Within optPBE-vdW, TlSe-type InGaSe2 in I4/mcm is found to have a mean atomic volume of 27.1 Å3/atom.

In experiments on CO2 (Pa-3) at ambient pressure, the volume is 14.82 Å³/atom (150 K, diffraction). carbon dioxide in P42/mnm, No. 136 (external pressure of 1.5 GPa) was studied in r²SCAN+D3(BJ), where its mean atomic volume equals 12.5 Å3/atom.

Within HSE06, Zr4Ta2SiC4 in C2/m (at 4 GPa) is found to have a mean atomic volume of 14.2 Å3/atom.

MgTi2O4 in Fd-3m was studied in PET-OMat-S (machine-learned potential), where its mean atomic volume equals 11.2 Å3/atom.

Sr2CoB2O6 in C2/m was studied in PET-OMat-S (machine-learned potential), where its mean atomic volume equals 11.8 Å3/atom.

Within PET-OMat-S (machine-learned potential), MgFePd6 in Cmcm, No. 63 is found to have a mean atomic volume of 15.1 Å3/atom.

Within GAM, TiZr2C2 in Immm, No. 71 is found to have a mean atomic volume of 14.3 Å3/atom.

Within PET-OMat-S (machine-learned potential), MgHf2Ni9 in P4/mmm is found to have a mean atomic volume of 12.6 Å3/atom.

Experimentally, unstrained WC (P-6m2) has a volume of 10.38 Å³/atom (300 K, diffraction). tungsten carbide in P4/nmm, No. 129 ((100) biaxial strain, ε = +2.25%) was studied in PET-OMAD-S (machine-learned potential), where its mean atomic volume equals 10.5 Å3/atom.

Within vdW-DF2, Y2OsNiGe4 in Amm2, No. 38 is found to have a mean atomic volume of 20.6 Å3/atom.

ilmenite-type CuVO3 in R-3, No. 148 (under uniaxial strain of +1.5% in the [0001] direction) was studied in MACE-MPA-0 (machine-learned potential), where its mean atomic volume equals 10.6 Å3/atom.

Y3AuIn5 in P-62m was studied in r2SCAN, where its mean atomic volume equals 24.6 Å3/atom.

Experimentally, C6N6O3 (P21/c) has a volume of 13.90 Å³/atom (293 K, diffraction). Within rVV10, C6N6O3 in P21/c, No. 14 is found to have a mean atomic volume of 12.9 Å3/atom.

Within PBEsol, Mo5Cr3 in Cmmm is found to have a mean atomic volume of 13.9 Å3/atom.

Au2CuIn4 in C2/m, No. 12 (external pressure of 1 GPa) was studied in PET-MAD-S 1.6 (machine-learned potential), where its mean atomic volume equals 20.8 Å3/atom.

Experiment gives unstrained Ti5Te4 (I4/m) a volume of 21.65 Å³/atom (diffraction). Within PET-OMat-S (machine-learned potential), Ti5Te4 in I4/m (+0.8% biaxial strain in the (100) plane) is found to have a mean atomic volume of 22.0 Å3/atom.

Within revTPSS, PdCu5P in P4/mmm is found to have a mean atomic volume of 12.6 Å3/atom.

TlLaIn2Cl6 in R3, No. 146 was studied in B3PW91, where its mean atomic volume equals 37.7 Å3/atom.

Within rVV10, C12H10N2Te2 in P1 (at 3 GPa) is found to have a mean atomic volume of 10.2 Å3/atom.

Within PET-OMAD-S+D3(BJ) (machine-learned potential), BaCaSeTe in P21/m, No. 11 (Pm-type order, 50% pairs of dissimilar atoms) is found to have a mean atomic volume of 31.5 Å3/atom.

SnSTe in P-6m2 was studied in r²SCAN+rVV10, where its mean atomic volume equals 26.5 Å3/atom.

Within PBEsol, TlInAl2Po4 in P4/mcc, No. 124 is found to have a mean atomic volume of 31.1 Å3/atom.

In experiments on unstrained CeSi (Pnma), the volume is 24.42 Å³/atom (diffraction). cerium monosilicide in Pnma, No. 62 (under uniaxial strain of -0.8% in the [010] direction) was studied in SevenNet-l3i5 (machine-learned potential), where its mean atomic volume equals 23.1 Å3/atom.

Within MACE-MPA-0 (machine-learned potential), MoSi4C5 in R3m, No. 160 is found to have a mean atomic volume of 10.9 Å3/atom.

Ca4BiS2Cl in I4/mmm, No. 139 was studied in WC, where its mean atomic volume equals 25.8 Å3/atom.

NbMo3Se7Te in P3m1 (+1% biaxial strain in the (0001) plane) was studied in GFN1-xTB (tight binding), where its mean atomic volume equals 19.6 Å3/atom.

Within PET-OMat-S (machine-learned potential), Li2NbVTe4 in P-6m2, No. 187 is found to have a mean atomic volume of 22.6 Å3/atom.

Within PET-OMat-S (machine-learned potential), CaWMnP2 in I-4m2 (-2% uniaxial strain along [100]) is found to have a mean atomic volume of 17.6 Å3/atom.

Within TM, Mg2CdBN3 in P63/mmc, No. 194 is found to have a mean atomic volume of 13.7 Å3/atom.

PbHgSnS3 in P3m1 was studied in PBEsol, where its mean atomic volume equals 23.1 Å3/atom.

Within MACE-MPA-0 (machine-learned potential), RbPrCdSe3 in Cmcm, No. 63 is found to have a mean atomic volume of 32.5 Å3/atom.

Within HSE06, La2Fe4AsPN2 in Amm2, No. 38 (without spin polarization) is found to have a mean atomic volume of 13.6 Å3/atom.